DFT results

| crystal | space group | system | theory | remark | result | measured |
|---|---|---|---|---|---|---|
| Sn4Ge5Si7 | Cm, No. 8 | lead replacing silicon (Pb_Si) (site 1 of 7), site fraction 1/14 | r2SCAN+rVV10 | - | DOS within ~0.4 eV of EF 0.073 states/eV per atom | - |
| MoP2 | Cmc21 | Ag substituting for Mo, 1 in 12 | PBEsol | - | DOS within ~0.4 eV of EF 0.228 states/eV per atom | - |
| AlBiO3 | Pcca, No. 54 | (001) face, slab thickness = 9.8 Å | HSE06 | - | E_vac − E_CBM 3.0 eV | - |
| AuSb2S2 | P-1, No. 2 | zinc replacing gold (Zn_Au), site fraction 1/6 | r2SCAN+rVV10 | - | DOS within ~0.4 eV of EF 0.205 states/eV per atom | - |
| NiAg2Zn5 | I4/mmm | (100) surface, 8.0 Å film | HSE06 | doubtful: it includes the strain energy of another functional's geometry | E_surf 1.0 J/m^2 | - |
| Cu4YP2 | P42/mnm, No. 136 | (001) face, slab thickness = 5.6 Å | HISS | - | DOS within ~0.2 eV of EF 0.249 states/eV per atom | - |
| Zn2AuPt5 | Pbam, No. 55 | neutral gold vacancy (V_Au), 32-atom supercell | SOGGA | - | DOS within ~0.4 eV of EF 0.782 states/eV per atom | - |
| Al3Pt2Rh | - | (110) thin film, ca. 8 Å thick, outermost aluminum exchanged for titanium | PBEsol | - | DOS within ~0.2 eV of EF 0.551 states/eV per atom | - |
| V2Hf2C3 | C2/m, No. 12 | (001) face, slab thickness = 5.0 Å | HISS | doubtful: it includes the strain energy of another functional's geometry | E_surf 2.7 J/m^2 | - |
| Sc6SiS5 | C2/m | (010) surface, 16.5 Å film | HSE06 | - | electron work function 2.8 eV | - |
| lanthanum sesquioxide | R-3c, No. 167 | - | AM05 | - | polycrystalline shear modulus in the Voigt-Reuss-Hill approximation 44.96 GPa; E_Hill 118.4 GPa; elastic constant C11 216.2 GPa; elastic constant C12 118.5 GPa; elastic constant C13 69.77 GPa; elastic constant C33 108.4 GPa | - |
| ZnRh3 | I4/mmm, No. 139 | indium replacing zinc (In_Zn), site fraction 1/8 | PBEsol | - | substitution energy 0.2 eV | - |
| scheelite-type erbium vanadate | - | - | PET-OMat-S (machine-learned potential) | - | V/N 12 Å3/atom | ErVO4 (I41/amd): volume 13.17 Å³/atom (diffraction) |
| kotulskite (PdTe) | P63/mmc | (10-10) surface, 14.4 Å film | HSE06 | - | electron work function 5.0 eV | - |
| wolframite-type ScNbO4 | P2/c | - | HSE06 | - | lattice parameter a 4.813 angstrom; length of lattice vector b 5.681 angstrom; c 5.087 angstrom | - |
| Cu13Pd3 | Amm2, No. 38 | neutral palladium-on-copper antisite (Pd_Cu) (site 6 of 7), 32-atom supercell | vdW-DF3-opt2 | - | DOS within ~0.4 eV of EF 0.332 states/eV per atom | - |
| Rh3W | Pmmn, No. 59 | - | vdW-DF-cx | doubtful: it includes the strain energy of another functional's geometry | E_form -0.3 eV per atom | - |
| AlB2-type YB2 | P6/mmm | Pd substituting for Y, 1 in 18 | PBEsol | - | lattice parameter a 3.249 angstrom; c 3.818 angstrom; average distance from the impurity site to the 12 nearest atoms 2.689 angstrom; relative change in volume per atom -1.672 % | - |
| Sn2BaTe3 | P-1, No. 2 | (010) face, slab thickness = 14.0 Å | HSE12s | - | ionization potential (IP) 5.6 eV | - |
| YSiO | R-3m | (11-20) surface, 3.8 Å film | EV93 | - | E_vac − E_CBM 2.9 eV | - |
| Al3PdY3Si2 | P-62m, No. 189 | - | PET-OMat-S (machine-learned potential) | without LO-TO splitting | highest phonon wavenumber at q = 0 (without LO–TO splitting) 311 1/cm | - |
| Ti5As2S | Pbam, No. 55 | phosphorus replacing sulfur (P_S), site fraction 1/4 | r²SCAN | - | lattice parameter a 6.795 angstrom; length of lattice vector b 10.23 angstrom; c 3.604 angstrom; average distance from the impurity site to the 6 nearest atoms 2.407 angstrom; relative change in volume per atom 0.070 % | - |
| InRh2Ta2 | I4/mmm, No. 139 | (101) face, slab thickness = 9.3 Å | HSE06 | - | calculated band gap Eg 0.0 eV | - |
| AlAgLa4 | P4/mmm, No. 123 | (110) face, slab thickness = 5.4 Å | HSE06 | - | calculated band gap Eg 0.0 eV | - |
| B2 thorium monoselenide | - | - | PBEsol | - | calculated band gap Eg 0.0 eV | ThSe (Fm-3m): band gap 0 eV (a metal, no gap) |
| PbCdO3 | R-3, No. 148 | - | r²SCAN | - | E_form -1.1 eV per atom | - |
| BNbO4 | F-43m | (110) surface, 5.4 Å film | HSE06 | - | calculated band gap Eg 1.5 eV | - |
| AuAsTe4 | C2/m, No. 12 | - | BLYP | - | calculated band gap Eg 0.0 eV | - |
| TaFe2Pt | I-4m2 | (100) surface, 7.4 Å film | optB88-vdW | - | electron work function 4.3 eV | - |
| Sn4S3Se3Te2 | Pm, No. 6 | neutral tin vacancy (V_Sn) (next to 2 S and 4 Se), 24-atom supercell | HSE06+D3(BJ) | - | DOS within ~0.4 eV of EF 0.058 states/eV per atom | - |
| GeSi4C5 | C2, No. 5 | neutral carbon vacancy (V_C) (site 3 of 3), 40-atom supercell | GFN1-xTB (tight binding) | doubtful | calculated largest spacing between adjacent energy levels near the Fermi level 0.359 eV | - |
| WGeSi | P4mm, No. 99 | gallium replacing silicon (Ga_Si) (next to 1 Ge, 4 Si and 5 W), site fraction 1/16 | r²SCAN | - | DOS within ~0.4 eV of EF 0.185 states/eV per atom | - |